Calculated properties

| formula | space group | case | functional | computed band-gap energy [eV] | experiment |
|---|---|---|---|---|---|
| orthorhombic CsCNS (100) surface | #62 | t_film = 7.9 Å | PBE0@PBE | 5.76 | - |
| monoclinic ICl3F12 | #8 | - | LDA | 1.44 | - |
| orthorhombic MgPb (100) surface | #51 | t_film = 8.0 Å | LDA | 0.00 | - |
| ThCr2Si2-type BaCo2As2 | I4/mmm | (101) surface, 3.8 Å film | LDA | 0.00 | bulk BaCo2As2 (I4/mmm): band gap 0 eV (a metal, no gap) |
| MnRhP4 | P2/m | - | PBEsol | 0.00 | - |
| orthorhombic GaVS4 (110) surface | #63 | t_film = 5.6 Å | PBEsol | 0.89 | - |
| tetragonal ordered Al0.5In0.5P | #115 | - | GW (G₀W₀@PBE) | 2.10 | Al0.5In0.5P (zincblende random alloy, F-43m): smallest direct gap 2.6 eV (film, low-temperature optical absorption) |
| orthorhombic In2GaAs2Sb (010) surface | #44 | t_film = 6.4 Å | HSE06+D3(BJ) | 0.78 | - |
| rhombohedral ordered In0.5Ga0.5S | #160 | two-dimensional crystal, thickness 1 layer | HSE06@PBE | 2.75 | - |
| α-Fe (111) surface | - | t_film = 4.0 Å | LDA | 0.00 | bulk Fe (Im-3m): band gap 0 eV (a metal, no gap) |
| tetragonal K5Sr2Sb3 | #139 | - | HSE06@PBE | 1.15 | - |
| Ni | Fm-3m | (110) surface, 11.0 Å film | LDA | 0.00 | bulk Ni (Fm-3m): band gap 0 eV (a metal, no gap) |
| ZnO | - | (10-10) slab, thickness ≈ 14 Å, Mg substituted for the outermost Zn | PBE | 1.12 | - |
| ilmenite-type CdSnO3 | - | - | HSE06 | 2.80 | band gap 3.07 eV (ilmenite) |
| gamma-Y2Si2O7 | P21/c | (010) surface, 10.8 Å film | AM05 | 4.36 | - |
| orthorhombic Ta2O5 (010) surface | #65 | t_film = 19.5 Å | RPBE | 0.77 | Ta2O5 (phase not stated): band gap 4.0 eV (n-type) |
| tetragonal CaCo2As2 (101) surface | #139 | t_film = 3.7 Å | PBE | 0.00 | - |
| LaAc | P4/mmm | - | PBEsol | 0.00 | - |
| tetragonal LiGaTe2 | #115 | - | PBE0@PBE | 2.09 | LiGaTe2 (chalcopyrite, I-42d): band gap 2.41 eV (single crystal, 298 K) |
| L12 TiZn3 (111) surface | - | t_film = 8.9 Å | RPBE | 0.00 | - |
| rhombohedral MgPdO2 | #166 | - | PBEsol | 0.00 | - |
| MgPb3I8 | P2/m | sheet, 1 layer | HSE06@PBE | 3.34 | - |
| hexagonal CoCl3 | #193 | - | HSE06 | 2.97 | - |
| monoclinic Hf2TiS6 | #12 | - | PBE | 0.32 | - |
| monoclinic In2AlGaP4 (010) surface | #8 | t_film = 10.1 Å | r2SCAN+D4 | 1.38 | bulk Al0.25Ga0.25In0.5P (alloy, F-43m): band gap 2.25 eV (disordered alloy, at direct-indirect crossover composition) |
| orthorhombic Nb3CN2 (010) surface | #71 | t_film = 8.8 Å | optB88-vdW | 0.00 | - |
| vacancy-ordered double perovskite Cs2TeI6 (111) surface | - | t_film = 6.7 Å | HSE06@PBE | 2.29 | bulk Cs2TeI6 (Fm-3m): band gap 1.5 eV (powder, 300 K, UV-vis absorption) |
| monoclinic ordered Sn0.5Ge0.5S2 | #10 | two-dimensional crystal, thickness 1 layer | PBE0@PBE | 2.46 | - |
| CuPt-ordered Ga0.5Al0.5As | - | - | LDA | 0.48 | - |
| 1T-VTe2 | - | two-dimensional crystal, number of layers: 2 | r2SCAN+D3(BJ) | 0.00 | - |
| Hf4S3Te4Se | - | two-dimensional crystal | PBEsol | 0.00 | - |
| monoclinic Bi2Sb2S3TeSe2 | #6 | - | LDA | 0.27 | - |